Computed values

zinc-blende GaP (F-43m), at 1 GPa; DFT-r2SCAN; average volume per atom: 20 Å^3/atom [experimental value: GaP (F-43m) at ambient pressure: volume 20.24 Å³/atom (diffraction)]
w-indium(III) nitride; PBEsol+D3(BJ); average volume per atom: 16 Å^3/atom [experimental value: volume 15.39 Å³/atom (diffraction)]
L12 ScGa3 (Pm-3m), -0.75% biaxial strain in the (111) plane; PET-OMAD-S (machine-learned potential); average volume per atom: 16 Å^3/atom [experimental value: unstrained ScGa3 (Pm-3m): volume 17.17 Å³/atom (diffraction)]
chalcopyrite copper gallium telluride (I$\bar{4}$2d); DFT-PBEsol; average volume per atom: 27 Å^3/atom
ordered MoGe$_{0.5}$Si$_{1.5}$ (P4mm); PET-MAD-S 1.6 (machine-learned potential); average volume per atom: 14 Å^3/atom
rock-salt barium sulphide (Fm$\bar{3}$m); DFT-PBE; average volume per atom: 33 Å^3/atom [experimental value: volume 32.58 Å³/atom (diffraction)]
antifluorite potassium sulphide, P = 2 GPa; PBE+D3; average volume per atom: 31 Å^3/atom [experimental value: K2S (Fm-3m) at ambient pressure: volume 33.65 Å³/atom (diffraction)]
Sc2InGaN4 (Cmmm); PET-OMat-S (machine-learned potential); average volume per atom: 12 Å^3/atom
MoSi2-type PdTi$_2$, -0.75% isotropic strain within the (001) plane; MACE-MPA-0 (machine-learned potential); average volume per atom: 16 Å^3/atom [experimental value: unstrained PdTi2 (I4/mmm): volume 16.00 Å³/atom (diffraction)]
α-boron; PET-OMAD-S (machine-learned potential); average volume per atom: 7 Å^3/atom [experimental value: volume 7.32 Å³/atom (diffraction)]
zirconium titanium hafnium nitride ZrTi$_2$HfN$_4$ (P4mm); DFT-r2SCAN; average volume per atom: 11 Å^3/atom
B2 RuHf; PBEsol+SOC; average volume per atom: 16 Å^3/atom [experimental value: volume 16.77 Å³/atom (diffraction)]
Zr-Al compound Zr$_3$Al (Pm$\bar{3}$m), P = 8 GPa; DFT-PBEsol; average volume per atom: 19 Å^3/atom [experimental value: Zr3Al (Pm-3m) at ambient pressure: volume 21.18 Å³/atom (diffraction)]
hcp Re (P63/mmc); DFT-PBE; average volume per atom: 15 Å^3/atom [experimental value: volume 14.71 Å³/atom (diffraction)]
B1 scandium mononitride, -2.4% isotropic strain within the (001) plane; AM05; average volume per atom: 11 Å^3/atom [experimental value: unstrained ScN (Fm-3m): volume 11.46 Å³/atom (diffraction)]
zinc-blende gallium(III) arsenide (F$\bar{4}$3m), ε_[110] = -1%, uniaxial; DFT-PBE; average volume per atom: 24 Å^3/atom [experimental value: unstrained GaAs (F-43m): volume 22.59 Å³/atom (diffraction)]